L21 Rh₂MnGe, (110) surface by learned potential, on a structure that it relaxed and DFT didn't → MLIP adsorption energy of C (MLIP-relaxed structure, no DFT relaxation) 2.62 eV, CH₃ adsorption energy from a machine learning potential (structure relaxed with that potential, not DFT) 0.61 eV, E_ads(C) − E_ads(CH₃) (ML potential energies and geometry, not DFT-relaxed) 2.00 eV
Al1 Li1 Pt1 Ti1 [F-43m] by r²SCAN+rVV10 → mass density 8.12 g/cm^3, energy relative to competing phases -142 meV/atom, cohesive energy (E_coh) 5.01 eV per atom
C2 Sn3 Ti4 [P-6m2], (0001) surface by PET-MAD → transition-state energy for H₂ dissociation (MLIP energies and geometries) 1.00 eV, non-dissociative H₂ adsorption energy for structures optimised and evaluated with a machine-learning interatomic potential -0.14 eV, MLIP energy of adjacent coadsorbed H₂ fragments (MLIP-relaxed structures) 0.28 eV
Lu1 Zr3 [Pm-3m], (111) surface by DFT (PBE) → work function 3.91 eV
Si: silicon with 2 O added, structure c19fe1 by PBEsol → E − E_initial 0.44 eV
7-micron film of 2H SiC doped to a level of 2 x 10^15 per cm³ by DFT (PBEsol) → mixing energy relative to the binary end members 0.6 meV/atom
As1 Eu1 F1 Zn1 [R-3m] by a learned potential, on slabs that it relaxed and DFT didn't → mean surface energy γ of the equilibrium morphology (slabs relaxed by ML force field, not by DFT) 0.50 J/m2, fractional contribution of the dominant facet family to the Wulff surface area, using MLFF-relaxed rather than DFT-relaxed slabs 79 %, equilibrium crystal shape (ECS) flatness (slabs relaxed by ML potential, not DFT) 1.06, equilibrium crystal shape (ECS) elongation from MLFF-relaxed slabs without DFT relaxation 1, equilibrium morphology sphericity (slabs optimised by ML potential, not by DFT) 0.84
Be1 Ca1 H4 [I4₁/a] by DFT (r2SCAN) → shallow-acceptor binding energy (hydrogenic effective-mass model) 156.29 meV, orbit radius of an acceptor-bound hole in the hydrogenic model 3.5 Å, ionisation energy of a hydrogen-like donor 59.78 meV, donor Bohr radius 8.6 Å, static dielectric constant for point-charge screening 14.2
H1 O4 Sr1 V1 [P1] by DFT (r2SCAN) → mass density 3.61 g/cm^3, energy relative to competing phases 12 meV/atom, cohesive energy (E_coh) 5.48 eV per atom
beryllium-doped BP with a dopant concentration of 10^18 cm⁻³, annealed at 700 °C after growth at 1100 °C, an anion share of 0.5 and a hydrogen partial pressure of 10^−1 bar by r²SCAN → log10 of the hole concentration in cm⁻³ 17.82, acceptor level above the valence band maximum 0.0727 eV, log10 of the solubility limit in cm⁻³ 19.13, chemical-potential supersaturation -0.437 eV
As6 Co4 Rb3 W2 [I4/mmm], (001) surface by DFT (r2SCAN) → work function 1.53 eV
ZnTe:P (N_P = 10^19 cm⁻³, T_growth = 1000 °C, anion share = 0.1) by HSE (33% exact exchange) defect energies in mass action → log10 of the hole concentration in cm⁻³ 18.98, log₁₀ of the concentration of compensating charges in cm⁻³ 17.49, log10 of the solubility limit in cm⁻³ 19.72, chemical-potential supersaturation -0.328 eV
Ac1 Br1 S1 [Pnma] by r²SCAN+rVV10 → mass density 6.58 g/cm^3, energy relative to competing phases -29 meV/atom, cohesive energy (E_coh) 5.32 eV per atom
Au1 Pt5 [P4/mmm], (101) surface by PET-MAD → transition-state energy for H₂O dissociation (MLIP energies and geometries) 0.20 eV, non-dissociative H₂O adsorption energy for structures optimised and evaluated with a machine-learning interatomic potential -0.61 eV, MLIP energy of adjacent coadsorbed H₂O fragments (MLIP-relaxed structures) -0.11 eV
4H polytype of SiC containing 10^18.8 Al dopant atoms/cm³ after growth at 1950 °C in a 10^−1 bar hydrogen ambient with anion share 1 by HSE06 defect energies in mass action (remark: hydrogen from H2 or its compound with the anion, whichever gives it the lower chemical potential) → log10 of the hole concentration in cm⁻³ 17.65, log₁₀ of the concentration of compensating charges in cm⁻³ 13.99, chemical-potential supersaturation -0.990 eV
Cs2 S4 Zn3 [Ibam], ion: Zn, by: vacancy, directions: 1 by r²SCAN (on a learned potential's structures, which DFT didn't relax again where its forces were small, with any size correction from that potential's own relaxations) → Zn migration energy E_m (vacancy mechanism) 0.40 eV
Ba1 Co1 Nd2 S5 [I4/mcm] by DFT (r2SCAN) → V/N 23.3 Å3/atom [measured: volume 22.71 Å³/atom (diffraction)]
LuSeCl [Pmmn], (001) surface by r²SCAN+rVV10 → ionization potential 6.38 eV
GaSe:Cd (N_Cd = 10^17.23 cm⁻³, T_growth = 700 °C, anion share = 1) by HSE06 defect energies in mass-action equilibrium → log10 of the hole concentration in cm⁻³ 15.93, log₁₀ of the concentration of compensating charges in cm⁻³ 14.22
rock-salt HgTe by DFT (PBE) → magnetization M 0.00 μB per atom
Ge1 S2 Sn1 [P2₁/m] by hybrid DFT (HSE06) → theoretical electronic band gap 1.09 eV
Ag3 Cs1 S2 [C2/m], element: Ag, temperature: 600, vacancies: 0 by PET-MAD, by classical dynamics (remark: an upper limit) → base-10 logarithm of the tracer self-diffusion coefficient of silver (or an upper bound on it) in the perfect lattice at 600 K, from molecular dynamics with a universal machine-learning potential -7.79 cm²/s, log₁₀ σ_ion of Ag (value or upper limit, 600 K, perfect crystal, uMLIP-MD) -2.42 S/cm
SiO2: α-quartz with 2 O and 2 H added, structure e7dce9 by PBEsol → E − E_initial 0.05 eV
BiRh2Te2 [P63/mmc] by DFT (r2SCAN) → magnetization M 0.00 μB per atom